Simulation summary

We ran PBEsol+D3 on a sheet of As2S3 (+1% uniaxial strain in its plane, at right angles to a shortest lattice vector) and found that its strain energy E$_{s}$ is 0.440 meV atom⁻¹ and its σ$_{2D}$ (uniaxial, tensile positive) is 0.355 N/m.
When Ge$_{2}$N$_{2}$O in No. 36 (-1.5% uniaxial strain along [001]) is calculated with vdW-DF-C09, the calculated smallest valence-to-conduction band gap at the same k-point is 2.825 eV.
We ran PBE+D3(BJ) on NaCl-type cesium iodide (+1.5% biaxial strain in the (001) plane) (remark: without LO-TO splitting) and found that its ω$_{max}$(Γ) is 67 1/cm. Experimentally, unstrained CsI (Pm-3m) has a highest zone-centre phonon of 63.7 cm⁻¹ (give or take 1.7).
When VTaSe$_{5}$ in No. 12 is calculated with PBEsol, the net spin moment is 0.08 Bohr magnetons per atom.